Simulation summary

MgLuNi2P2 in P-3m1, on the lattice of MgLaNi2P2 by hybrid DFT (HSE06) -> theoretical VBM–CBM gap 0.00 eV
MgV₂O₄ in No. 227, using the MgCo₂O₄ cell parameters by MGGAC -> N(E) within ~0.4 eV of E_F 0.457 states/eV per atom, spin polarization near the Fermi level 97.93 %, maximum site-projected spin moment 1.828 Bohr magnetons; vs experiment: MgV2O4 (Fd-3m): ordered moment = 0.47 μB (for V, the component along c, at a low temperature, by neutron diffraction, on a single crystal)
Co₅SnAs₂ in No. 71 by PBEsol+SOC -> magnetic moment 0.19 μ_B/atom
ordered Ge₀.₄Si₀.₆ in No. 74 by TM -> theoretical VBM–CBM gap 0.39 eV
MnRuPt₆ in No. 225 by DFT (r2SCAN) -> magnetic moment 0.00 μ_B/atom
Rh3NiAl6 in Amm2, at 4 GPa by r²SCAN+rVV10 -> N(E) within ~0.2 eV of E_F 0.426 states/eV per atom
La2Pd3CuIn4 in P-4m2 by DFT (r2SCAN) -> theoretical VBM–CBM gap 0.00 eV
Au₂CdSiSeTe₃ in No. 1 by EV93 (remark: doubtful) -> directional harmonic mean hole mass ⟨1/m_h*⟩⁻¹ 0.831 mₑ
BiSe₂ in No. 166 by OFR2 (remark: doubtful: it includes the strain energy of another functional's geometry) -> ΔH_f -0.17 eV atom⁻¹
Pb₂CdHgSe₄ in No. 121 by DFT-LDA (remark: without LO-TO splitting) -> highest Γ-point phonon frequency 182 cm-1
MgNb₂Pt₄Zn in No. 166 by hybrid DFT (HSE06) (remark: doubtful: it includes the strain energy of another functional's geometry) -> ΔH_f -0.64 eV atom⁻¹
Sr2Lu2O5 in P4/mmm by hybrid DFT (HSE06) -> ΔH_f -3.10 eV atom⁻¹